Computed values

| Formula | Space group | Case | Method | V/N [Å3/atom] | experiment |
|---|---|---|---|---|---|
| Al4P3As | I-42m | - | r²SCAN | 21.0 | - |
| BiScO3 | R3c | at 3 GPa | GGA-PBE | 13.7 | BiScO3 (C2) at ambient pressure: volume 13.73 Å³/atom (diffraction) |
| chalcopyrite magnesium silicon nitride | - | at 7.5 GPa | LAK | 10.2 | - |
| Hf2NaO6Sb | I-42m | - | MACE-MPA-0 (machine-learned potential) | 13.3 | - |
| rock-salt SrO | Fm-3m | - | GGA-PBEsol | 16.9 | volume 17.18 Å³/atom (diffraction) |
| Al2Se4Sr | Cccm | - | rSCAN | 27.1 | - |
| magnesium telluride | F-43m | at 3 GPa | r²SCAN+SOC | 31.5 | MgTe (P63mc) at ambient pressure: volume 33.00 Å³/atom (diffraction) |
| Pb2HfSnO6 | P4/mmm | - | GGA-PBEsol | 13.7 | - |
| ordered AlSb0.25As0.75 | P-43m | uniaxially strained by -3% along [001] | GFN1-xTB (tight binding) | 22.5 | - |
| V5C2N3 | R-3m | at 8 GPa | GGA-PBEsol | 8.4 | - |
| 15R-carborundum | R3m | - | MACE-MPA-0 (machine-learned potential) | 10.6 | SiC (P3m1): volume 10.34 Å³/atom (diffraction) |
| SrSnNbTiO6 | F-43m | at 7.5 GPa | GGA-PBE | 12.3 | - |
| C3Mo2Ti | P-6m2 | biaxially strained by +4.5% in the (0001) plane | GGA-PBE | 11.3 | - |
| CdPbS2 | P3m1 | - | r²SCAN+rVV10 | 29.4 | - |
| ditantalum pentoxide | Pmmn | biaxially strained by +2% in the (100) plane | GGA-PBEsol | 14.2 | unstrained Ta2O5 (Pmmm): volume 12.73 Å³/atom (diffraction) |
| HfTi2Ni2Si3 | Pm | - | GGA-PBEsol | 14.1 | - |
| Ag3Ni3Sn2 | Pmm2 | - | GGA-PBE | 16.2 | - |
| Sc2O3 | P-3m1 | +1.2% uniaxial strain along [11-20] | PET-MAD-S 1.6 (machine-learned potential) | 11.0 | unstrained Sc2O3 (Ia-3): volume 11.89 Å³/atom (296 K, diffraction) |
| orthorhombic tridymite (silicon(IV) oxide) | C222_1 | - | GGA-PBE | 15.7 | volume 15.08 Å³/atom (diffraction) |
| CN4V4Zr | R3m | at 7.5 GPa | r²SCAN | 9.1 | - |
| C2TaW | P4/mmm | biaxially strained by +1.2% in the (001) plane | SevenNet-l3i5 (machine-learned potential) | 11.1 | - |
| Au2CoNiSn4 | C2/m | biaxially strained by -1.5% in the (001) plane | WC | 19.2 | - |
| ordered BiSbS1.5Se1.5 | R3m | uniaxially strained by +1.5% along [1-100] | revPBE+D3 | 26.7 | - |
| Nb2O6SrTa | Amm2 | biaxially strained by -3% in the (100) plane | PET-MAD-S 1.6 (machine-learned potential) | 12.2 | - |